First-principles data

When a sheet of BiSbSeTe2 (C2/m, no. 12) (1 layer) is calculated with LDA (remark: doubtful: it includes the strain energy of another functional's geometry), the E_form is -0.17 eV per atom. When HgCd5S5Se (P31m, no. 157) is calculated with PET-OMat-S (machine-learned potential), the E_form is -0.56 eV per atom. When In3ScO6 (R3, no. 146) is calculated with r2SCAN, the E_form is -2.35 eV per atom. When NiI2 (R-3m) is measured, the formation enthalpy is -96.4 kJ/mol (at 298 K, from a review of thermodynamic data). We ran MACE-MPA-0 (machine-learned potential) on CdCl2-type nickel(II) iodide (remark: not the ground state; doubtful: it includes the strain energy of another functional's geometry) and found that its E_form is -0.25 eV per atom. Measurements on CrO2 (P42/mnm) find a formation enthalpy of -598 kJ/mol (298 K). We ran PBEsol on rutile CrO2 (P42/mnm) and found that its E_form is -1.99 eV per atom. We ran MACE-MPA-0 (machine-learned potential) on Ru6LaDyB4 (P6/mmm, no. 191) and found that its E_form is -0.44 eV per atom. We ran PET-OMat-S (machine-learned potential) on Mn3VFe4Co4Si4 (P-43m) and found that its E_form is -0.43 eV per atom. We ran rev-vdW-DF2 on As2S2Te (I4_1md, no. 109) and found that its E_form is -0.03 eV per atom. When ordered Mo0.5W0.5S3 (P4cc, no. 103) is calculated with rev-vdW-DF2, the E_form is -0.44 eV per atom. Experimentally, KNbO3 (orthorhombic perovskite, Amm2) has a formation enthalpy of -1336 kJ/mol, or -2.769 eV/atom (powder, 298 K, oxide melt solution calorimetry with thermochemical cycle). We ran SevenNet-0+D3(BJ) (machine-learned potential) on potassium niobate (R-3, no. 148) and found that its E_form is -2.49 eV per atom. When Ge2Si (P3m1, no. 156) is calculated with PET-OMat-S (machine-learned potential), the E_form is 0.02 eV per atom. We ran r2SCAN on NiCoGeSi3 (R3m, no. 160) and found that its E_form is -0.30 eV per atom. We ran PBEsol on a sheet of SnTiTeSSe2 (remark: doubtful: it includes the strain energy of another functional's geometry) and found that its E_form is -0.61 eV per atom. We ran r²SCAN+D3(BJ) on ordered MgSn0.5Si0.5N2 (I-4, no. 82) (remark: doubtful: it includes the strain energy of another functional's geometry) and found that its E_form is -0.95 eV per atom. We ran PET-OMat-S (machine-learned potential) on Si6Ge5C (P1, no. 1) and found that its E_form is 0.12 eV per atom. We ran r2SCAN on PbZnS2 (R3m) and found that its E_form is -0.71 eV per atom.